Computed values

[GGA-PBEsol] hexagonal NiSb, Ge_{Sb} center, 1 out of 16: density of states within about 0.4 eV of the Fermi energy = 0.514 states/eV per atom
[GGA-PBEsol] L10 PdAu [P4/mmm], (110) surface, 12.0 Å film: workfunction = 5.4 eV
[DFT-LDA] TiSiO4 [Cmmm, #65], neutral Va_{O} center (next to 2 Si and 1 Ti), periodic cell with 24 atoms: computed width of the largest electronic gap close to E_F = 1.510 eV, computed energy of the lowest unoccupied state relative to the highest occupied state = 0.372 eV
[TPSS] TaSi4C5 [P3m1, #156], As_{C} center (site 3 of 5), 1 out of 20: density of states within about 0.4 eV of the Fermi energy = 0.168 states/eV per atom
[PW91] (11-20)-oriented Al2NP surface [P3m1, #156], 15.7 Å thick film: CBM depth below vacuum = 4.3 eV
[HSEsol] Bi3SbSeTe5 [Cm, #8]: computed energy gap = 0.6 eV
[GGA-PBEsol] (010)-oriented NbWMoC3 surface [Amm2, #38], 4.4 Å thick film (remark: doubtful: it includes the strain energy of another functional's geometry): surface energy = 3.5 J m-2
[r2SCAN+D3(BJ)] LaI3 [R-3, #148]: unit-cell edge length a = 7.950 Å, c = 21.11 Å, ρ = 4.480 g/cm^3, average nearest-neighbor distance = 3.172 Å, average spacing between neighboring layers = 7.038 Å [experiment: LaI3 (orthorhombic, Cmcm): density = 5.6 g/cm³ (298 K)]
[r²SCAN] rock-salt YN [Fm-3m], (001) surface, 22.1 Å film: CBM depth below vacuum = 2.8 eV
[rVV10] orthorhombic CuTe, 2D slab, N = 4 layers (remark: doubtful): workfunction = 4.7 eV
[GLLB-SC] Zn2Ti3O8 [R-3m], (0001) surface, 14.1 Å film: computed minimum vertical band gap = 4.450 eV
[GGA-PBE] ScTaRu2Si2 [Pmn2_1, #31]: volume = 15 Å3/atom
[GGA-PBE] MgSiO3 [C2/m, #12]: computed width of the largest electronic gap close to E_F = 4.459 eV, computed energy of the lowest unoccupied state relative to the highest occupied state = 4.459 eV [experiment: MgSiO3 (enstatite, Pbca): band gap = 8.8 eV (300 K, normal-incidence specular reflectance)]
[SevenNet-l3i5 (machine-learned potential)] TaNb2CN2 [C2, #5], P_{C} center, 1 in every 4, with +2.4% equibiaxial strain parallel to (100) in the ordered crystal's frame: substitution energy = 0.5 eV
[MEAM (force field)] (110)-oriented B2 NiAl surface, 4.1 Å thick film: surface energy = 1.6 J m-2
[SevenNet-0 (machine-learned potential)] Ge3Si3N8 [R-3m, #166], neutral Si_{Ge} center, 28-atom cell, chemical potentials of the pure elements: ΔE_f = -2.4 eV
[SevenNet-0 (machine-learned potential)] PbFe2S3 [Cmcm, #63] (remark: doubtful: it relaxed to a cell whose proportions differ from the given one's by over 8%): Debye temperature derived from elastic moduli = 177.6 K
[GGA-PBE] 3C-SiC [F-43m], (110) surface, 6.2 Å film, hydrogen-capped: computed minimum vertical band gap = 2.450 eV [experiment: bulk SiC (3C, F-43m): smallest direct gap = 6.0 eV (298 K)]
[WC] Mo4S6TeSe, 2D slab: electron effective mass m* = 0.49 m_e
[PBE+D3(BJ)] (11-20)-oriented wurtzite ZnS surface, 3.8 Å thick film (remark: doubtful: it includes the strain energy of another functional's geometry): surface energy = 0.6 J m-2
[GGA-PBE] K2PbPCl [Cmmm, #65]: unit-cell edge length a = 6.522 Å, unit-cell parameter b = 10.14 Å, average distance d_avg from Cl to the 6 nearest atoms = 3.168 Å
[PBE+D3(BJ)] In2SeS [R3m, #160], 2D slab, number of layers: 1 (remark: doubtful): m_h* (harmonic average over directions) = 3.848 m_e
[GGA-PBEsol] Hf2Ta3C5 [C2/m, #12], neutral Ta_{Hf} center, 30-atom cell, chemical potentials of the pure elements: ΔE_f = 0.8 eV
[GGA-PBEsol] KRbSn2O3 [R-3m, #166], neutral Va_{K} center, 28-atom cell, chemical potentials of the pure elements: ΔE_f = 2.6 eV
[DFT-LDA] (101)-oriented Fe2B surface [I4/mcm, #140], 4.8 Å thick film: density of states within about 0.2 eV of the Fermi energy = 0.834 states/eV per atom, spin polarization ratio near the Fermi energy = -40.85 %, maximum atom-resolved spin moment = 2.598 μB
[optB86b-vdW] In4As3P [Cm, #8]: computed energy gap = 0.0 eV
[optB86b-vdW] TaSe2 [P6_3/mmc, #194], 2D slab, number of layers: 1: energy of cleavage = 0.4 J m-2
[GGA-PBE] 6R-CaSi2 [R-3m], (11-20) surface, 7.8 Å film: surface energy = 0.9 J m-2
[GGA-PBE] TaW3GeSi7 [Cm], neutral W vacancy (site 1 of 3), 36-atom cell: density of states within about 0.4 eV of the Fermi energy = 0.244 states/eV per atom
[DFT-LDA] MgO: volume = 9 Å3/atom [experiment: volume = 9.33 Å³/atom (298 K, diffraction)]
[HSE03] Sr, (10-10) film, about 7 Å thick, with La for the outermost Sr: computed energy gap = 0.0 eV
[MS2] HfSSe [P3m1], Bi substituting for Se, 11.1% Bi (remark: doubtful): net spin magnetic moment per cell = 0.088 μB, maximum atom-resolved spin moment = 0.016 μB